formula; symmetry; lab value; method; E_f [eV atom⁻¹]
WOCl₄; I4; formation enthalpy -689 kJ/mol (tetragonal); r2SCAN+rVV10; -1.44
Zn2P2S6; C2/m; -; r2SCAN; -0.52
PtHgCd; Pmmm; -; r2SCAN; -0.25
PdGe₂Se₂; R-3; -; r2SCAN+rVV10; -0.30
SiB₃N₃H₄; C2; -; r2SCAN+rVV10; -0.76
AlVO₄; Imma; -; r2SCAN; -2.80
Li₅NdB₁₆O₂₈; P1; -; r2SCAN; -2.63
Pb₂SnF₆; Pnma; -; r2SCAN+rVV10; -2.52
Sb2OSe2; P21/m; -; vdW-DF-cx; -0.57
La₅Sn₃C; P6₃/mcm; -; r2SCAN+rVV10; -0.77
ScCuAl; P-62m; -; r2SCAN; -0.49
KSbP₂S₆; P2₁; -; r2SCAN+rVV10; -0.58
CaCu₄As₂; R-3m; -; r2SCAN; -0.41
Sc₃ZrN₄; Pm-3m; -; r2SCAN; -2.17
CoSi; P6/mmm; CoSi (P213): formation enthalpy -95 kJ/mol (give or take 0.021, at 298 K, by Knudsen effusion mass spectrometry); r2SCAN; -0.31
RbIn(CO3)2; C2/c; -; HSE06; -1.63